Calculated properties

crystal	symmetry	system	method	remark	result	experiment
Mo2W2PdPt7	No. 25	-	DFT (LDA)	doubtful: it includes the strain energy of another functional's geometry	E_f -0.4 eV/atom	-
Ba2SO5	C2	-	DFT (r2SCAN)	doubtful: the cell and its end members may not have kept one structure	BaO3–BaS3 mixing energy (Aea2 endmembers as reference) -311.0 meV atom⁻¹	-
HfTa4Nb5	P4/mmm	(101) surface, 12.9 Å film	DFT (r2SCAN)	-	E_vac − E_F 3.7 eV	-
Cu6Zn5Al (010) surface	No. 65	film thickness 18.9 Å	hybrid DFT (HSE06)	-	E_vac − E_F 4.8 eV	-
PtS	P42/mmc	Sn substituting for S, 1 in 16	DFT (PBEsol)	doubtful: the moment doesn't fit the electron count, so bands are partly filled on this k-mesh	cell spin magnetic moment 0.838 μ_B; largest single-site spin moment (m_max) 0.066 μ_B	-
HgBr2	P-3m1	sheet, 3 layers	r2SCAN+D3(BJ)	-	calculated minimum direct energy gap 2.159 eV	bulk HgBr2 (Cmc21): band gap 3.3 eV
FeBi2F8 (010) surface	No. 12	film thickness 11.0 Å	HISS	-	largest single-site spin moment (m_max) 3.601 μ_B	-
SnPtO4	C2/m	sheet, 1 layer	rVV10	-	average electron effective mass 0.69 m₀	-
K2BeO2	No. 14	point defect N_{O} (next to 1 Be), 1/16 substitution	hybrid DFT (HSE06)	doubtful: it includes the strain energy of another functional's geometry	ΔE_sub 5.2 eV	-
SrCa3Ge2S8	No. 5	-	DFT (PBEsol)	-	E_f -1.4 eV/atom	-
AuInBi	No. 156	point defect Sn_{In} (site 1 of 3), 1/12 substitution	DFT (r2SCAN)	-	lattice parameter along the a axis 4.703 Å; lattice parameter c 12.43 Å; mean dopant–neighbour distance over the 10 closest atoms 3.195 Å; ΔV_atom/V_atom 0.198 %	-
Pd3SeSTe4	No. 8	point defect Bi_{Te} (site 1 of 4), 1/12 substitution	DFT (r2SCAN)	-	lattice parameter along the a axis 12.46 Å; unit-cell edge length b 3.966 Å; lattice parameter c 8.673 Å; mean dopant–neighbour distance over the 3 closest atoms 2.766 Å; ΔV_atom/V_atom 0.840 %	-
K2IrCl2Br4 (001) surface	No. 12	film thickness 11.7 Å	TASK	-	calculated electronic band gap 0.0 eV	-
Heusler-type trimanganese silicide	-	point defect Bi_{Si}, 25% Bi doping	PBEsol+DMFT	doubtful: the result may owe much to the strain of another method's geometry	max. long-lived d moment (PM state) 3.024 μ_B; maximum short-time (τ = 0) d-shell moment 3.292 μ_B	-
MgAu5Bi	No. 123	point defect Ag_{Au} (12-fold site), 1/20 substitution	OFR2	-	density of states within about 0.4 eV of the Fermi energy 0.356 states/eV per atom	-
TaMo7	No. 123	-	hybrid DFT (HSE06)	-	density of states within about 0.4 eV of the Fermi energy 0.396 states/eV per atom	-
GdNbO4 (gadolinium orthoniobate)	No. 15	-	OFR2	-	largest single-site spin moment (m_max) 6.648 μ_B	-
Ag3AsSe4 (100) surface	No. 31	film thickness 4.0 Å	DFT (LDA)	doubtful: it includes the strain energy of another functional's geometry	surface energy 0.5 J/m^2	-
BaTiV2O8	No. 12	-	DFT (r2SCAN)	-	bulk elastic modulus 55 GPa	-
As4Se3 (tetraarsenic triselenide)	No. 166	-	r2SCAN+D3(BJ)-ATM	-	calculated highest occupied to lowest unoccupied eigenvalue gap 0.017 eV	-
ordered Mg0.75Zn0.25Pt	No. 12	-	r2SCAN+rVV10+SOC	-	density of states within about 0.4 eV of the Fermi energy 0.231 states/eV per atom	-
Pt3Ag5 (110) surface	No. 123	film thickness 4.0 Å	hybrid DFT (HSE06)	doubtful: it includes the strain energy of another functional's geometry	surface energy 1.3 J/m^2	-
fcc copper	-	-	PBEsol+SOC	-	density of states within about 0.4 eV of the Fermi energy 0.295 states/eV per atom	-
wurtsalt ZnZrN2 (11-20) surface	-	film thickness 6.5 Å	DFT (PBEsol)	-	VBM depth below vacuum 4.5 eV	-
Li4IrO5 (001) surface	No. 87	film thickness 7.8 Å	DFT (r2SCAN)	-	density of states within about 0.2 eV of the Fermi energy 0.673 states/eV per atom	-
Cs2CaClI3 (010) surface	No. 71	film thickness 9.1 Å	DFT (r2SCAN)	-	VBM depth below vacuum 5.5 eV	-
Pb2Ti3O8	No. 2	point defect Sb_{Pb}, 1/4 substitution	hybrid DFT (HSE06)	-	lattice parameter along the a axis 5.135 Å; unit-cell edge length b 5.954 Å; lattice parameter c 7.165 Å; mean dopant–neighbour distance over the 3 closest atoms 1.978 Å; ΔV_atom/V_atom 1.591 %	-
mitrofanovite Pt3Te4	-	point defect Re_{Pt} (next to 3 Pt and 3 Te), 1/12 substitution	optB88-vdW	doubtful: it includes the strain energy of another functional's geometry	ΔE_sub 2.0 eV	-
La2AsBi	R-3m	S substituting for Bi, 1 in 7	PET-MAD-S 1.6 (machine-learned potential)	-	ΔE_sub -2.4 eV	-
NbNiGe	Pnma	(100) surface, 12.5 Å film	r2SCAN+rVV10	-	density of states within about 0.2 eV of the Fermi energy 0.804 states/eV per atom	-
ordered Ta0.5Nb0.5S2	No. 109	-	MS2	doubtful: it includes the strain energy of another functional's geometry	NbS2–TaS2 mixing energy (P42/mnm endmembers as reference) -3.479 meV atom⁻¹	-
Zr6N5	No. 12	-	DFT (PBEsol)	-	θ_D from the mean sound velocity 594.2 K	-